Calculated properties

When KCuThS<sub>3</sub> (space group Cmcm) is calculated with HSE, the computed bandgap is 2.99 eV. Experimentally, it has an optical gap of 2.95 eV (at an unstated temperature, by optical spectroscopy). When SrCa2B12O21 (space group Pmn21) is calculated with DD-r²SCANH with spin-orbit coupling, the computed bandgap is 10.73 eV. When MgZnHfS<sub>4</sub> (space group P4<sub>1</sub>22) is calculated with r²SCAN+rVV10, the computed bandgap is 1.12 eV. We ran HSEsol on YSc<sub>3</sub>O<sub>6</sub> (space group Ia-3) and found that its computed bandgap is 5.41 eV. We ran HSE06+D3 on KSnP (space group R3m) and found that its computed bandgap is 1.56 eV. We ran r²SCAN on Ta<sub>2</sub>SiC<sub>3</sub> (space group P-3m1) and found that its computed bandgap is 0.00 eV. We ran HSE on CaMgInSiAs (space group P3m1) and found that its computed bandgap is 0.88 eV. We ran r²SCAN on Lu<sub>2</sub>ZnSe<sub>4</sub> (space group Fd-3m) and found that its computed bandgap is 0.66 eV. When half-Heusler MgPdSb is calculated with r²SCAN+rVV10, the computed bandgap is 0.00 eV. When SiCH2 (space group P3m1, no. 156) is calculated with DD-r²SCANH, the computed bandgap is 6.17 eV. We ran GGA-PBEsol on monoclinic Pt<sub>3</sub>Si and found that its computed bandgap is 0.00 eV. When La<sub>16</sub>PtIr<sub>15</sub>O<sub>48</sub> (space group P-1) is calculated with r²SCAN, the computed bandgap is 0.56 eV. We ran HSE on SrCa<sub>3</sub>Mn<sub>8</sub>O<sub>16</sub> (space group Pm) and found that its computed bandgap is 3.19 eV. We ran r²SCAN on Co<sub>8</sub>NiCu<sub>6</sub> (space group P-3m1) and found that its computed bandgap is 0.00 eV. We ran r²SCAN on LaIr2B2 (space group Fddd) and found that its computed bandgap is 0.00 eV. We ran HSE on Sr4Ni3O10 (space group I4/mmm) and found that its computed bandgap is 0.00 eV. We ran G0W0 with spin-orbit coupling on K<sub>2</sub>Cd<sub>3</sub>Te<sub>4</sub> (space group C2/c) and found that its computed bandgap is 2.56 eV. Experimentally, K2Cd3Te4 (phase not stated) has a band gap of 2.26 eV. We ran HSE06 with spin-orbit coupling on GaAlSb2 (space group I-42d) and found that its computed bandgap is 1.19 eV. When La<sub>2</sub>Th<sub>2</sub>Ge<sub>3</sub> (space group I2<sub>1</sub>3) is calculated with r²SCAN, the computed bandgap is 0.00 eV. We ran HSE on Rb<sub>2</sub>ZnSnO<sub>4</sub> (space group Pca2<sub>1</sub>) and found that its computed bandgap is 3.70 eV. We ran HSE on CaMg<sub>2</sub>Te<sub>3</sub> (space group P6<sub>3</sub>/mmc) and found that its computed bandgap is 2.34 eV. When RaO (space group P63/mmc) is calculated with HSE, the computed bandgap is 2.46 eV. When ZnB4N4 (space group P-3m1) is calculated with HSE, the computed bandgap is 0.00 eV. When Hf<sub>15</sub>N<sub>16</sub> (space group Im-3m) is calculated with r²SCAN, the computed bandgap is 0.00 eV.